| Crystal | Space group | System | measured | Functional | Remark | Result |
|---|---|---|---|---|---|---|
| Ge8SiC | Imm2 | - | - | DFT (LDA) | - | DOS within ~0.2 eV of E_F 0.102 states/eV per atom |
| hexagonal InBN2 | P-6m2 | - | - | DFT (LDA) | - | enthalpy of formation 0.99 eV/atom |
| rhombohedral Co3PtSi4 | R3 | +2% strain along [0001], no Poisson relaxation | - | LAK | - | calculated band gap E_g 0.00 eV |
| Ruddlesden-Popper barium orthoplumbate | - | 15 GPa | - | DFT (PBE) | - | wavenumber of the lowest-lying optical phonon at the Brillouin zone centre (negative if imaginary) 97.66 1/cm |
| monoclinic LuAlS3 | C2/m | - | - | RPBE | doubtful | conduction-band effective mass 0.58 m_0 |
| trigonal CrVAs2 | P-3m1 | - | - | PET-OMat-S (machine-learned potential) | without LO-TO splitting | highest Γ-point phonon frequency 280 1/cm |
| monoclinic InGa2AlAs4 | Cm | -0.75% [001] uniaxial strain | - | DFT (PBE) | - | conduction-band effective mass 0.05 m_0 |
| trigonal GaAl2As2Sb | P3m1 | - | - | DFT (r2SCAN) | - | incompressibility 65 GPa |
| monoclinic TaVS5 | Pm | - | - | PET-OMAD-S (machine-learned potential) | without LO-TO splitting | highest Γ-point phonon frequency 421 1/cm |
| rhombohedral K4CdP2 | R-3m | +0.8% [11-20] uniaxial strain | - | DFT (PBEsol) | - | conduction-band effective mass 0.27 m_0 |
| hexagonal ScIn2AlO6 | P-6m2 | - | - | r²SCAN+rVV10 | - | incompressibility 190 GPa |
| wurtzite AlN | P63mc | - | volume = 10.43 Å³/atom (diffraction) | DFT (LDA) | - | atomic volume 10.2 Å^3/atom |
| monoclinic SnSi3CGe3 | Cm | +0.75% [010] uniaxial strain | - | PET-MAD-S 1.6 (machine-learned potential) | - | atomic volume 19.5 Å^3/atom |
| YLu2F9 | P-3m1 | +3% uniaxial strain along [11-20] | - | DFT (PBEsol) | - | density 5.948 g/cm3; mean ε_trans -0.575 % |
| rhombohedral yttrium monoaluminate (YAlO3) | R-3c | -3.6% strain along [0001], no Poisson relaxation | - | PET-OMat-S (machine-learned potential) | - | strain energy per atom 15.64 meV per atom; uniaxial stress σ (positive in tension) -14.04 GPa |
| monoclinic Ge2Bi2SeTe4 | Cm | - | - | DFT (PBEsol) | - | calculated band gap E_g 0.26 eV |
| LiPSe2 | Cc | +1.6% biaxial strain in the (100) plane | - | DFT (PBE) | - | atomic volume 22.6 Å^3/atom |
| Cu2WS4 | - | sheet | - | DFT (PBEsol) | - | conduction-band effective mass 1.27 m_0 |
| MnFe2Ni9 | P-3m1 | +0.75% biaxial strain in the (0001) plane | - | DFT (PBEsol) | - | lattice parameter along the a axis 4.979 Å; lattice parameter c 6.032 Å; density 8.911 g/cm3; mean nearest-neighbor separation 2.462 Å; smallest first-neighbour distance of iron 2.463 Å; maximum first-shell Fe–neighbour separation r_max 2.490 Å |
| monoclinic Sc4GaN5 | C2/m | - | - | PET-OMAD-S (machine-learned potential) | - | wavenumber of the lowest-lying optical phonon at the Brillouin zone centre (negative if imaginary) 113.4 1/cm |
| Li2Ag4O3 | P-3m1 | - | - | SevenNet-0 (machine-learned potential) | - | atomic volume 14.1 Å^3/atom |
| Bi2NiAlO6 | R3 | - | - | PET-OMat-S (machine-learned potential) | - | Hill shear modulus 61.13 GPa; modulus of elasticity (Hill average) 155.3 GPa; stiffness matrix element C11 235.2 GPa; stiffness matrix element C12 109.2 GPa; stiffness matrix element C13 58.52 GPa; stiffness matrix element C33 143.8 GPa |
| rock-salt scandium(III) nitride | - | - | smallest direct gap = 2.1 eV (rock-salt) | DFT (r2SCAN) | - | calculated lowest direct bandgap 1.300 eV |
| tetragonal BaZr3O6 | P4/mmm | - | - | MACE-MPA-0 (machine-learned potential) | without LO-TO splitting | highest Γ-point phonon frequency 734 1/cm |
| monoclinic Zn2SiGeN4 | Pc | -2% isotropic strain within the (001) plane | - | DFT (PBEsol) | doubtful | directionally averaged hole effective mass (harmonic mean) 0.805 m_0 |
| Cu2IrGa | Fm-3m | at 5 GPa | - | DFT (LDA) | - | atomic volume 12.2 Å^3/atom |
| orthorhombic Sc4Ru2InAl | Pmmm | - | - | DFT (PBEsol) | doubtful: it includes the strain energy of another functional's geometry | enthalpy of formation -0.57 eV/atom |
| Na4MgTe2Cl2 | I4/mmm | - | - | DFT (PBE) | - | atomic volume 26.4 Å^3/atom |
| A15 Mo3Si | Pm-3n | -3% biaxial strain in the (110) plane, other dimensions held | - | DFT (PBEsol) | doubtful | DOS within ~0.2 eV of E_F 0.376 states/eV per atom |
| orthorhombic AgAuSn8 | C222 | - | - | WC | - | DOS within ~0.2 eV of E_F 0.465 states/eV per atom |
| hcp metallic silver | P63/mmc | - | volume = 17.81 Å³/atom (diffraction) | PET-OMAD-S (machine-learned potential) | - | atomic volume 16.6 Å^3/atom |
| tetragonal lead zirconate titanate 50/50 (Pb2ZrTiO6) | P4mm | +2.25% [110] uniaxial strain | - | DFT (PBE) | - | lattice parameter along the a axis 5.728 Å; lattice parameter c 4.358 Å; density 7.546 g/cm3; mean nearest-neighbor separation 2.050 Å; smallest first-neighbour distance of zirconium 1.975 Å; maximum first-shell Zr–neighbour separation r_max 2.136 Å |